First-principles data

Compound  Symmetry  Case  Method  Remark  Result  measured
BaLa2In2Se7  Pbam  geometry from r2SCAN plus rVV10 nonlocal correlation  B3LYP  -  calculated minimum direct band gap 1.87 eV  -
pyrite-type CoSe2  -  -  BEEF-vdW  -  E_form -0.2 eV/atom  formation enthalpy = -105.5 kJ/mol (298.15 K, selected mean of calorimetric and electrochemical cell values)
SrGeO3  Pm-3m  -  optB88-vdW  -  mean atomic volume 11 Å3/atom  SrGeO3 (C2/c): volume = 15.91 Å³/atom (293 K, diffraction)
half-Heusler LuPtBi  -  -  HSEsol  -  unit-cell parameter a 6.559 Å  a = 6.586 Å (295 K, powder X-ray diffraction refinement)
LaAuSb2  P4/nmm  -  optB86b-vdW  -  mean atomic volume 26 Å3/atom  volume = 25.66 Å³/atom (diffraction)
TmPO4  I41/amd  -  PBE+D3  4f levels left out  calculated bandgap 6.1 eV  -
wolframite-type MnMoO4  P2/c  -  r2SCAN+U  in its own antiferromagnetic order  magnetic moment 0.0 μB per atom  -
huntite-type GdFe3(BO3)4  -  cell and ions relaxed in r2SCAN+U  B3LYP  -  calculated minimum direct band gap 3.72 eV  -
β-YF3  -  -  BEEF-vdW, with its ensemble's spread  -  E_form -4.3 eV/atom  formation enthalpy = -1718 kJ/mol (298.15 K, calorimetry)
defect chalcopyrite HgGa2S4  I-4  -  HSEsol  -  calculated bandgap 2.7 eV  band gap = 2.84 eV
Cu3PS4  Pmn21  at the r2SCAN geometry  PBE0  -  calculated minimum direct band gap 3.04 eV  -
FeB-type YNi  -  -  HSEsol  -  unit-cell parameter a 6.835 Å; unit-cell parameter b 4.270 Å; c-axis length 5.282 Å  a = 7.156, b = 4.124, c = 5.515 Å (diffraction, on the paper's own axes)
delta-WC  -  -  BLYP  -  bulk modulus 350 GPa  bulk modulus = 421 GPa
AgCd2GaS4  Pmn21  on the r2SCAN structure  r2SCAN0  -  calculated bandgap 3.2 eV  band gap = 2.28 eV (single crystal, 297 K, optical absorption edge)
Tl2CdSnSe4  I-42m  -  vdW-DF2  -  mean atomic volume 33 Å3/atom  -
vysotskite (PdS)  P42/m  -  DFT (PBEsol)  -  unit-cell parameter a 6.404 Å; c-axis length 6.581 Å  a = 6.43, c = 6.63 Å (tetragonal)